Calculated properties

Q: What does PBEsol give for B2 MgY [Pm-3m, No. 221]?
A: The average volume per atom is 26.5 Å³/atom.
As measured, MgY (Pm-3m) has a volume of 27.65 Å³/atom (diffraction).

Q: What does r2SCAN give for O4TiV [Pnc2, No. 30] (-3% uniaxial strain along [001]) (remark: doubtful: the run may have ended in a false, metastable or unconverged electronic or spin state)?
A: The average volume per atom is 9.9 Å³/atom.